According to DFT-PBE, the (010) surface of FeB-type YNi (space group Pnma) (4.1 Å film) (remark: doubtful: it includes the strain energy of another functional's geometry) has a surface formation energy of 1.21 J/m². When FeSe2 (Pnnm) is measured, a = 4.788, b = 5.778, c = 3.582 Å (198 K, diffraction, on the paper's own axes). At the DFT (r2SCAN) level, marcasite-type iron diselenide (space group Pnnm, no. 58) shows a unit-cell edge length a of 4.782 Å, a lattice parameter b of 5.759 Å and a c of 3.583 Å. According to PBEsol0, an aluminum-on-germanium substitution (Al_Ge) in monoclinic GeSi2N4 (space group Cc, no. 9) (1 out of 4) (remark: doubtful: the moment doesn't fit the electron count, so bands are partly filled on this k-mesh) has a calculated widest DOS gap near the Fermi level EF of 4.540 eV, a calculated energy of the lowest unoccupied state relative to the highest occupied state of 0.000 eV, a total spin magnetic moment of the cell of 0.750 μB and a largest atomic spin magnetic moment of 0.107 μB. At the DFT-PBEsol level, a copper-on-nickel substitution (Cu_Ni) (site 2 of 5) in orthorhombic MnFe2Co2Ni7 (space group Pmmm, no. 47) (14.3% Cu doping) shows a near-Fermi-level density of states (DOS, window half-width ≈ 0.4 eV) of 0.828 states/eV per atom, a spin polarisation near the Fermi level of -46.43 %, a total spin magnetic moment of the cell of 15.7 μB and a largest atomic spin magnetic moment of 3.175 μB. According to DFT-PBE, a β-cobalt aluminide(1 1 0) slab (thickness t = 12.0 Å) has an E_vac − EF of 4.87 eV. According to DFT-PBEsol, a trigonal In2PSb(11-20) slab (space group P3m1, no. 156) (thickness t = 8.7 Å) has an EA of 3.89 eV. According to DFT (LDA), a rhombohedral In3Al2P4As(11-20) slab (space group R3m, no. 160) (thickness t = 6.1 Å) has an ionization potential (IP) of 5.56 eV. According to DFT-PBE, a bismuth-on-zirconium substitution (Bi_Zr) in rhombohedral barium zirconate (space group R-3m, no. 166) (14.3% Bi-doped, under -2% (111) epitaxial strain) has a total spin magnetic moment of the cell of 0.999 μB and a largest atomic spin magnetic moment of 0.212 μB. According to DFT-PBEsol, tetragonal Na2Zn2AsSb (space group P4mm, no. 99) has a unit-cell edge length a of 4.257 Å, a c of 7.252 Å, a crystal density of 4.718 g/cc, an average nearest-neighbor distance of 2.788 Å and a mean bond length at the As site for 4-fold coordination of 2.604 Å. At the rev-vdW-DF2 level, the (010) surface of Y3Ru (space group Pnma) (4.5 Å film) shows an E_vac − EF of 3.00 eV. According to DFT-PBEsol, Sc2InAlGaN5 (space group Imm2) has a crystal density of 5.824 g/cc, an average nearest-neighbor distance of 2.134 Å, a unit-cell edge length a of 3.092 Å, a lattice parameter b of 4.448 Å, a c of 15.40 Å and a mean bond length at the Al site for 6-fold coordination of 2.130 Å. According to PET-MAD-S 1.6 (machine-learned potential), monoclinic CdSb4 (space group P21/c, no. 14) has a bulk modulus B of 32 GPa. At the DFT-PBE level, a B2 ruthenium aluminide(1 1 0) slab (thickness t = 6.3 Å) shows an E_vac − EF of 4.85 eV. At the DFT-PBEsol level, L12 Pd3Au (space group Pm-3m) shows a mean atomic volume of 15.1 Å³ per atom. At the PBE0@PBE level, a wurtzite beryllium oxide(11-20) slab (space group P63mc, no. 186) (thickness t = 13.5 Å) shows an ionization potential (IP) of 9.05 eV. At the WC level, rock-salt titanium nitride (space group Fm-3m, no. 225) shows a near-Fermi-level density of states (DOS, window half-width ≈ 0.2 eV) of 0.422 states/eV per atom and a mean Fermi velocity ⟨vF⟩ of 7.071 10⁵ m/s.